{"compound": "LaLuNi4Ga2", "space_group": "P-6m2, #187", "method": "PET-OMat-S (machine-learned potential)", "bulk modulus [GPa]": 90}
{"compound": "Li2TeBr6", "space_group": "R-3, #148", "method": "MACE-MPA-0+D3(BJ) (machine-learned potential)", "bulk modulus [GPa]": 18}
{"compound": "TaW3Se5Te3", "space_group": "P3m1, #156", "method": "rVV10", "bulk modulus [GPa]": 42}
{"compound": "Ca3Al2O6", "space_group": "I4/mmm", "method": "rigid-ion Morse (force field)", "bulk modulus [GPa]": 151}
{"compound": "ordered Cd0.5Zn0.5Se0.75Te0.25", "space_group": "P3m1, #156", "method": "GGA-PBEsol", "bulk modulus [GPa]": 53}
{"compound": "AgCu2GaSe4", "space_group": "I-42m, #121", "method": "PET-OMat-S (machine-learned potential)", "bulk modulus [GPa]": 59}
{"compound": "KHF2", "space_group": "P63/mmc, #194", "system": "lattice fixed to that of TlHF2", "method": "SevenNet-0 (machine-learned potential)", "bulk modulus [GPa]": 10, "observed": "unstrained KHF2 (I4/mcm): bulk modulus 25.1 GPa (powder)"}
{"compound": "Hf2Si", "space_group": "I4/mcm, #140", "method": "GGA-PBEsol", "bulk modulus [GPa]": 149}
{"compound": "NbGa12", "space_group": "Im-3", "method": "PET-OMat-S (machine-learned potential)", "bulk modulus [GPa]": 63}
{"compound": "Sc2CdGa2", "space_group": "P4/mbm, #127", "method": "HSE06", "remark": "doubtful: it relaxed to a cell whose proportions differ from the given one's by over 8%", "bulk modulus [GPa]": 81}
{"compound": "MnFeCoNi5", "space_group": "Amm2, #38", "method": "r²SCAN", "bulk modulus [GPa]": 192}
{"compound": "Ta2Pd3Pt3", "space_group": "Pmmm, #47", "method": "SevenNet-0 (machine-learned potential)", "bulk modulus [GPa]": 236}
{"compound": "Sc2OS2", "space_group": "P4/nmm, #129", "method": "r²SCAN+D3(BJ)", "bulk modulus [GPa]": 98}
{"compound": "BeCu2SnSe4", "space_group": "Aem2, #39", "method": "PET-OMat-S (machine-learned potential)", "bulk modulus [GPa]": 57}
{"compound": "Na2SnMoN4", "space_group": "I-4", "method": "HSE06", "bulk modulus [GPa]": 73}
{"compound": "C32H34N2O2Se2", "space_group": "P-1, #2", "method": "rVV10", "bulk modulus [GPa]": 13}
{"compound": "MgSn3N4", "space_group": "Pm-3m, #221", "method": "r²SCAN", "bulk modulus [GPa]": 168}
{"compound": "Mn4Co5", "space_group": "I4/mmm, #139", "method": "GGA-PBEsol", "bulk modulus [GPa]": 146}
{"compound": "Na2SiSe3", "space_group": "Cmc21, #36", "method": "GGA-PBEsol", "bulk modulus [GPa]": 25}
{"compound": "AgInGa5", "space_group": "P4/mmm, #123", "method": "HSE06", "bulk modulus [GPa]": 48}
{"compound": "CdSr2O3", "space_group": "C2/c, #15", "method": "GGA-PBEsol", "bulk modulus [GPa]": 104}
{"compound": "Ba4TeSI2", "space_group": "Imma, #74", "method": "MACE-MPA-0 (machine-learned potential)", "bulk modulus [GPa]": 26}
{"compound": "Ga3B3As4P2", "space_group": "P3m1, #156", "method": "SevenNet-l3i5 (machine-learned potential)", "bulk modulus [GPa]": 83}
{"compound": "Ti2SiMoC4", "space_group": "C2/m, #12", "method": "r²SCAN", "bulk modulus [GPa]": 277}